| crystal | symmetry | system | functional | remark | result | observed |
|---|---|---|---|---|---|---|
| Ga5As4Sb | Imm2 | (100) surface, 8.2 Å film | DFT (PBE) | - | ionization potential 4.8 eV | - |
| BaTiO3 | Pm-3m | - | DFT (r2SCAN) | - | computed widest gap near the Fermi level 2.294 eV; computed gap between filled and empty levels 2.294 eV | band gap = 3.41 eV (thermal gap from high-temperature equilibrium conductivity (above 600 C), conductivity minimum vs PO2) |
| Sb4SSe2Te3 | Cm | - | PET-MAD-S 1.6+D3(BJ) (machine-learned potential) | - | volume 30 Å³/atom | - |
| monoclinic NiPd₂Sb₄ | Cm, monoclinic | - | DFT (PBEsol) | - | density of states within about 0.4 eV of the Fermi level 0.476 states/eV per atom; energy of mixing from Ni3Sb4 and Pd3Sb4 in the C2/m structure 12.85 meV/atom | - |
| cubic AgCo₃ | Pm3̄m, cubic | - | DFT (LDA) | - | magnetic moment 1.2 μB/atom | - |
| monoclinic BiSb₅Se₂Te₇ | Cm, monoclinic | - | r2SCAN+D3(BJ) | - | formation energy -0.2 eV/atom | - |
| Si3CGe2 | I-4m2 | neutral Si vacancy (next to 2 Ge and 2 Si), 30-atom cell | DFT (PBEsol) | - | mean outward shift of the defect site's first shell of neighbours -0.359 Å; largest shift of a host atom 0.521 Å | - |
| monoclinic ordered CoSi₀.₂₅Ge₀.₇₅ | Cm, monoclinic | (010) facet, film thickness 7.3 Å | DFT (PBEsol) | - | surface energy 1.9 J/m2 | - |
| orthorhombic ordered Si₂.₅Ge₀.₅C₂ | Imm2, orthorhombic | - | MACE-MPA-0 (machine-learned potential) | - | bulk modulus 178 GPa | - |
| orthorhombic Fe₂NiPt | Pmmm, orthorhombic | (110) facet, film thickness 8.5 Å | DFT (PBEsol) | - | surface energy 2.2 J/m2 | - |
| Co4Cu | Immm | - | DFT (PBE) | - | magnetic moment 1.3 μB/atom | - |
| monoclinic silicon carbide | Cm, monoclinic | substitutional nitrogen on the carbon site (next to 2 C and 2 Si), substituted fraction x = 1/15 | PBEsol+D3(BJ) | - | density of states within about 0.4 eV of the Fermi level 0.150 states/eV per atom | - |
| rock-salt magnesium oxide | - | (001) facet, film thickness 4.2 Å | HSE06@PBE | - | computed smallest direct gap 4.932 eV | bulk MgO (Fm-3m): band gap = 7.8 eV |
| orthorhombic Ge₂NiPt | Pmn2₁, orthorhombic | (100) facet, film thickness 5.3 Å | DFT (LDA) | - | work function 4.8 eV | - |
| β-NaFeO2-type magnesium silicon nitride | - | - | rev-vdW-DF2 | - | computed smallest direct gap 4.577 eV | MgSiN2 (Pna21): smallest direct gap = 6.35 eV (film, optical transmittance) |
| tetragonal zinc thiogallate | I4̄2m, tetragonal | (101) facet, film thickness 4.7 Å | DFT (r2SCAN) | doubtful | shortest distance between two atoms 2.126 Å | - |
| rutile-type calcium bromide | - | - | DFT (PBEsol) | - | volume 33 Å³/atom | CaBr2 (Pnnm): volume = 32.74 Å³/atom (diffraction) |
| beta-SbO2 | C2/c | (001) surface, 11.8 Å film | r2SCAN+rVV10 | - | work function 5.3 eV | - |
| NaBi | - | (110) film, about 12 Å thick ({100} on the underlying cubic axes) | DFT (PBEsol) | doubtful | density of states within about 0.2 eV of the Fermi level 0.638 states/eV per atom | - |
| orthorhombic ordered W₀.₅Mo₀.₅Si₂ | Cmmm, orthorhombic | (010) facet, film thickness 11.8 Å | DFT (PBE) | - | mean distance to the nearest neighbour 2.563 Å; distance between the film's outermost nuclei 10.30 Å; shortest distance between two atoms 2.518 Å | - |
| zinc-blende InP | F-43m | (110) surface, 4.2 Å film | DFT (PBE) | - | ionization potential 5.4 eV | ionisation energy = 5.85 eV ((110) face, photoemission) |
| Td-tungsten ditelluride | - | 2D form, 2 layers thick | DFT (LDA) | - | work function 4.6 eV | WTe2 (Pmn21): work function = 4.9 eV ((001) face, laser ARPES) |
| monoclinic iron arsenic sulfide | P2₁/c, monoclinic | (010) facet, film thickness 11.2 Å | DFT (PBEsol) | doubtful | mean distance to the nearest neighbour 2.190 Å; distance between the film's outermost nuclei 9.926 Å; shortest distance between two atoms 2.070 Å | - |
| rhombohedral CTiZr | R3m, rhombohedral | (112̄0) facet, film thickness 4.8 Å | DFT (PBEsol) | - | mean distance to the nearest neighbour 2.083 Å; distance between the film's outermost nuclei 3.275 Å; shortest distance between two atoms 2.016 Å | - |
| Ga2SeS | P-6m2 | - | DFT (LDA) | - | formation energy -0.7 eV/atom | - |
| triclinic PdPtS₂Se₂ | P1̄, triclinic | 2D form, 2 layers thick | rev-vdW-DF2 | - | mean distance to the nearest neighbour 2.304 Å; height between the outermost atoms 5.703 Å; mean spacing of the layers 3.959 Å | - |
| Sb₂SeTe₂ | - | 2D form, +0.75% in-plane biaxial strain | LAK | - | computed widest gap near the Fermi level 1.008 eV; computed gap between filled and empty levels 1.008 eV | - |
| orthorhombic ordered Mg₀.₅Zn₀.₅O | Pmmm, orthorhombic | substitutional gold on the magnesium site (site 1 of 2), substituted fraction x = 1/12 | DFT (PBEsol) | - | substitution energy 7.5 eV | - |
| tetragonal Ga₅Pd | I4/mcm, tetragonal | neutral nitrogen interstitial, supercell of 24 atoms | DFT (PBEsol) | - | largest shift of a host atom 0.283 Å | - |
| LaSi2NbO8 | I-4m2 | - | DFT (PBEsol) | - | computed band gap 2.3 eV | - |
| trigonal Al₃InN₆Sc₂ | P31m, trigonal | (101̄0) facet, film thickness 14.8 Å | DFT (LDA) | - | ionization potential 4.5 eV | - |
| monoclinic B₈CrW | C2/m, monoclinic | neutral boron-site vacancy (site 3 of 4), supercell of 30 atoms | DFT (PBE) | - | density of states within about 0.4 eV of the Fermi level 0.255 states/eV per atom | - |